Simulation summary

At the HSE06 level, the (100) surface of monoclinic bismuth oxyselenide (C2/c) (12.4 Å thick film) shows a calculated band gap of 2.25 eV.
At the PBEsol0 level, rhombohedral Li3MoO3F3 (R3) shows a calculated band gap of 6.55 eV.
According to HSEsol, monoclinic YWN3 (C2/c) has a calculated band gap of 3.30 eV.
According to r²SCAN, monoclinic Sc3Pd7 (C2/m) has a calculated band gap of 0.00 eV.
At the HSE06 level, the (110) surface of tetragonal ScHfRhZn (P4mm) (9.1 Å thick film) shows a calculated band gap of 0.00 eV.
According to r²SCAN, the (100) surface of tetragonal BaRhPdSb2 (P4/nmm) (9.4 Å thick film) has a calculated band gap of 0.00 eV.
At the HSE12 level, a sheet of IrSnS4 (C2/m) (4 layers) shows a calculated band gap of 0.00 eV.
According to BEEF-vdW, the (11-20) surface of trigonal Ag2Cu7 (P-31m) (6.8 Å thick film) has a calculated band gap of 0.00 eV.
According to HSE06, the (001) surface of orthorhombic YPt2Ge (Pnma) (8.3 Å thick film) has a calculated band gap of 0.00 eV.
At the HSE06 level, rhombohedral FrLuS2 (R-3m) shows a calculated band gap of 2.99 eV.
According to rev-vdW-DF2, the (100) surface of tetragonal YNbSn (P4/nmm) (8.3 Å thick film) has a calculated band gap of 0.00 eV.
According to PBEsol+D3(BJ), the (100) surface of RbSnCl3 (P21/m) (10.9 Å film) has a calculated band gap of 3.34 eV.
At the HSE06 level, the (100) surface of orthorhombic BaMgS2 (Pnma) (3.6 Å thick film) shows a calculated band gap of 3.28 eV.
According to HSE06, the (111) surface of cubic NbRh3 (Pm-3m) (6.7 Å thick film) has a calculated band gap of 0.00 eV.
At the HSE06 level, the (010) surface of ZnSnO3 (Pnc2) (11.7 Å film) shows a calculated band gap of 2.56 eV. Experimentally, bulk ZnSnO3 (R-3) has an optical gap of 3.7 eV (at an unstated temperature, by optical absorption).
At the r²SCAN level, hexagonal BaSrAu4 (P6/mmm) shows a calculated band gap of 0.00 eV.
At the r²SCAN+D3(BJ)-ATM level, the (100) surface of SrScAs (P4/nmm) (6.4 Å film) shows a calculated band gap of 0.00 eV.
According to HSE06, the (100) surface of orthorhombic AgCuF3 (Pnma) (8.3 Å thick film) (remark: doubtful: the cells may differ in a second way, such as a distortion that only some of them made, so their differences needn't come from the stated change) has a calculated band gap of 2.80 eV.
At the PBEsol level, the (10-11) surface of LaMn6Sn4Ge2 (P6/mmm) (4.1 Å film) shows a calculated band gap of 0.00 eV.
At the HSE06+D3 level, a sheet of monoclinic HfTiS4 (C2/m) (4-layer) shows a calculated band gap of 1.17 eV.
According to HISS, the (110) surface of tetragonal germanium monophosphide (I4mm) (5.0 Å thick film) has a calculated band gap of 0.00 eV. Experimentally, bulk GeP (C2/m) has a band gap of 0.9 eV.
According to r²SCAN, tetragonal Zn3Sn5O8 (P4mm) has a calculated band gap of 1.34 eV.
At the LDA level, the (100) surface of orthorhombic Cd2OSe (Cmc21) (3.7 Å thick film) shows a calculated band gap of 1.83 eV.
According to optPBE-vdW, monoclinic Pd3RhNi (Cm) has a calculated band gap of 0.00 eV.
At the HSE12s level, CuGa2AsTe2 (I-4m2) shows a calculated band gap of 1.04 eV.
According to HISS, monoclinic Mn2Fe2Ni (Cm) has a calculated band gap of 0.00 eV.
According to TPSS, Cs2H4AsPO8 (C2) has a calculated band gap of 4.87 eV.
At the r²SCAN level, CoPdNi (C2/m) shows a calculated band gap of 0.00 eV.
At the HSEsol level, tetragonal TiNiAl5 (P4/mmm) shows a calculated band gap of 0.00 eV.
According to r²SCAN, the (100) surface of tetragonal Ti4NbGa3 (I4/mcm) (10.1 Å thick film) has a calculated band gap of 0.00 eV.
At the HSE12s level, the (100) surface of tetragonal MnPt7Si2 (I4/mmm) (3.9 Å thick film) (remark: not the ground state) shows a calculated band gap of 0.00 eV.
According to HSE06, the (11-20) surface of Ru4Rh3Ni (P-6m2) (4.0 Å film) has a calculated band gap of 0.00 eV.